[r²SCAN] PbTi2SnS6 [P4/mmm] (remark: doubtful: it includes the strain energy of another functional's geometry): formation energy from the elements = -0.84 eV per atom
[GFN1-xTB (tight binding)] GeSi14C [P3m1], +1.6% uniaxial strain along [11-20], other dimensions held (remark: doubtful: the cells may differ in a second way, such as a distortion that only some of them made, so their differences needn't come from the stated change): strain energy E_s = 1.663 meV per atom, uniaxial normal stress (compression negative) = 2.065 GPa
[LDA] SnTe4Zr [P2/m, monoclinic], [001] axis strained uniaxially by +1%: calculated band gap = 0.00 eV
[rVV10] Sn2Te5V2 [P-3m1, trigonal], at the lattice parameters of Ge2V2Te5: average nearest-neighbor distance ⟨d_NN⟩ = 2.880 Å, ⟨d⟩ from the Sn site to its 6 NNs = 3.106 Å
[LDA] FeNbSe4 [Cm], -1% biaxial strain in the (100) plane: total DOS at the Fermi energy = 0.376 states/eV per atom
[PBEsol] BrOV, ultrathin sheet, at the lattice parameters of TiOBr: density of states within about 0.2 eV of the Fermi energy = 0.884 states/eV per atom, spin polarization P close to the Fermi level = 99.55 %
[LAK] Cu2FeS4Sn [Fmm2, orthorhombic], ε_biax = +3% in the (001) plane: max. atomic spin moment m_s = 3.434 μ_B
[MACE-MPA-0 (machine-learned potential)] ZnIn2SiO6 [I4/m]: formation energy from the elements = -1.79 eV per atom
[HSE06] ordered Hf0.5Ti0.5O2 [I-4m2, tetragonal], pressurized to 2.5 GPa: calculated minimum direct energy gap = 4.114 eV
[HSE06@PBE] HfZrO4 [P4/mmm]: calculated band gap = 5.22 eV
[PET-OMat-S (machine-learned potential)] GeMoSi [P21/m, monoclinic], [100] axis strained uniaxially by +3%: mean atomic volume = 15.4 Å^3/atom
[PBEsol] Sc3Al2N5 [Immm], +1.5% shear strain between [100] and [001] (remark: doubtful): electron effective mass = 0.35 m0
[PBEsol] BiCl2PSn2, ultrathin sheet (remark: doubtful): conduction band minimum below the vacuum level = 4.17 eV
[SCAN] La4O12Zr3 [R-3, rhombohedral], ε_biax = +1% in the (0001) plane: hole effective mass (harmonic mean over directions) = 1.143 m0
[MACE-MPA-0 (machine-learned potential)] ordered Sn0.4Ge0.6Te [C2/m, monoclinic]: Hill-averaged shear modulus G_H = 25.49 GPa, Young's modulus (Voigt–Reuss–Hill average) = 63.86 GPa, ν_VRH = 0.253, longitudinal sound speed in the polycrystalline material = 3.520 km s⁻¹, S-wave velocity of the polycrystalline material = 2.025 km s⁻¹, Debye characteristic temperature from elastic data = 217.4 K
[HSE06@PBE] MgO3Sn2, ultrathin sheet, uniaxially strained by +4% along a shortest lattice vector, transverse dimensions unchanged: VBM depth below vacuum = 5.51 eV
[PBE+U] Ca2MnO6Os [I4/m, tetragonal]: max. atomic spin moment m_s = 4.460 μ_B
[PBEsol] C3Ge2Si5 [I-4m2, tetragonal], [001] axis strained uniaxially by +2.4%: calculated band gap = 0.00 eV
[PBEsol] C4Nb2TaTi [P2/m, monoclinic], [010] axis strained uniaxially by +2.4% (remark: without LO-TO splitting): maximum zone-center phonon frequency (no LO-TO splitting) = 718 1/cm
[PBE+U] Li3MnO4Rb2 [Ibam, orthorhombic]: magnetic moment = 0.40 μB per atom
[PBEsol] Ru2Si2Y [I4/mmm, tetragonal]: density = 7.090 g/cc, average nearest-neighbor distance ⟨d_NN⟩ = 2.515 Å, cell length a = 4.138 Å, lattice parameter c = 9.499 Å, ⟨d⟩ from the Y site to its 18 NNs = 3.203 Å; vs expt.: a = 4.158, c = 9.546 Å (ThCr2Si2-type body-centered tetragonal, quoted experimental structure)
[rev-vdW-DF2] Br2Pb [R-3m, rhombohedral] (remark: doubtful): hole effective mass (harmonic mean over directions) = 0.958 m0
[PET-MAD-S 1.6 (machine-learned potential)] HfZr5N6 [C2/m], +1.5% uniaxial strain along [001]: strain energy E_s = 2.412 meV per atom, uniaxial normal stress (compression negative) = 4.240 GPa
[LDA] Hf2O6Sn [C2, monoclinic]: calculated band gap = 3.51 eV
[PBE+D3(BJ)] delta-GaSe [P63mc, hexagonal]: formation energy from the elements = -0.56 eV per atom; vs expt.: GaSe (phase not stated): formation enthalpy = -38 kcal/mol (298 K)
[PET-OMAD-S (machine-learned potential)] Pt2InP [Pmn21]: softest optical mode frequency at q = 0 (negative if unstable) = 19.48 1/cm
[r²SCAN] Ba2CoO7Si2 [P-421m, tetragonal], collinear AFM, moments changing sign from one (100) plane to the next: magnetic moment = 0.00 μB per atom
[PBEsol] B2BaS4 [Cc, monoclinic]: cell length a = 6.631 Å, b-axis length = 15.60 Å, lattice parameter c = 6.001 Å, density = 3.288 g/cc, average nearest-neighbor distance ⟨d_NN⟩ = 2.028 Å, β (conventional cell) = 110.8 degrees; vs expt.: a = 6.646, b = 15.7, c = 6.031 Å (diffraction structure determination, on the paper's own axes)
[PBEsol] Hf2ZrTiO8 [C2/m], -2.25% biaxial strain in the (001) plane, other dimensions held: calculated minimum direct energy gap = 2.569 eV
[PBE] NbSe5Ta [Cm, monoclinic], +3% [001] uniaxial strain, lateral dimensions fixed: strain energy E_s = 1.109 meV per atom, uniaxial normal stress (compression negative) = 0.561 GPa
[r²SCAN+rVV10] h-BN [P63/mmc], at 2 GPa: cell length a = 2.497 Å, lattice parameter c = 6.282 Å, density = 2.430 g/cc, average nearest-neighbor distance ⟨d_NN⟩ = 1.442 Å, shortest B nearest-neighbour distance = 1.442 Å, distance from B to its farthest first-shell neighbor = 1.442 Å; vs expt.: BN (hexagonal, P63/mmc) at ambient pressure: density = 2.28 g/cm³ (theoretical (X-ray) density); BN (hexagonal, graphite-like, P63/mmc) at ambient pressure: a = 2.504, c = 6.674 Å
[r²SCAN] TiBiSc2O6 [R32], at 4 GPa: calculated band gap = 0.00 eV